First-principles data

With vdW-DF3-opt1, we obtain for PtAl7 (Fm-3m) a volume of 15.5 Å³ per atom. With mBEEF, we obtain for TiTa3Si2 (titanium tantalum silicide) (Fmm2) a volume of 15.5 Å³ per atom. With revTPSS, we obtain for In4AlP5 (indium aluminum phosphide) (I-4m2) a volume of 24.7 Å³ per atom. With PET-OMat-S (machine-learned potential), we obtain for La2Lu4CuAg (I4mm) a volume of 27.8 Å³ per atom. Calculations on Ba3SrGe2Se8 (Pm) with DFT (PBEsol) yield a volume of 29.4 Å³ per atom. With PET-OMat-S (machine-learned potential), we obtain for BeCd3STe3 (R3m) a volume of 30.1 Å³ per atom. With DFT-LDA, we obtain for YInCO (R-3m) a volume of 15.0 Å³ per atom. With HISS, we obtain for Hf2GaSb3 (P-4m2) (at 6 GPa) a volume of 20.7 Å³ per atom. Calculations on Ca2SnBi (P4/mmm) with DFT (PBEsol) yield a volume of 28.4 Å³ per atom. Calculations on intermetallic MoAu6Zn (P4/mmm) with MACE-MPA-0 (machine-learned potential) yield a volume of 17.4 Å³ per atom. Calculations on SiN2 (Pa-3) (-2.4% biaxial strain in the (001) plane) with GFN1-xTB (tight binding) yield a volume of 7.4 Å³ per atom. Calculations on Si2GeSn (R3m) ((0001) biaxial strain, ε = +1.6%) with PET-MAD-S 1.6 (machine-learned potential) yield a volume of 24.7 Å³ per atom. With r2SCAN meta-GGA, we obtain for MoSbF6 (R-3) (remark: doubtful: two programs disagree under PBEsol) a volume of 15.8 Å³ per atom. Calculations on CsSiS3 (P-1) with r2SCAN meta-GGA yield a volume of 28.4 Å³ per atom. With PET-OMat-S (machine-learned potential), we obtain for In4GaPAs4 (Imm2) a volume of 27.8 Å³ per atom. Calculations on FeMo2Mn (F-43m) with HSE06 hybrid DFT (remark: doubtful) yield a volume of 15.0 Å³ per atom. Calculations on ZnTe (zinc telluride) (R3m) with DFT (PBEsol) yield a volume of 27.9 Å³ per atom. Measurements on ZnTe (F-43m) find a volume of 28.22 Å³/atom (diffraction). With HSE06 hybrid DFT, we obtain for intermetallic LaScGa2 (P4/mmm) (under uniaxial strain of -1% in the [001] direction) a volume of 22.5 Å³ per atom. With revM06, we obtain for In5GaP5As (P3m1) a volume of 25.1 Å³ per atom. With r2SCAN+rVV10+SOC, we obtain for TeSe3O8 (Ama2) (under uniaxial strain of -1% in the [010] direction) a volume of 14.8 Å³ per atom. Calculations on KMgRhCl6 (P312) with DFT (PBEsol) yield a volume of 26.2 Å³ per atom. Calculations on Mo2InC (R3m) with BEEF-vdW yield a volume of 14.9 Å³ per atom. With HSE03, we obtain for In4BSb5 (Imm2) a volume of 31.2 Å³ per atom. Calculations on GaBP2 (R3m) ((0001) biaxial strain, ε = +2%) with DFT (PBEsol) yield a volume of 16.1 Å³ per atom.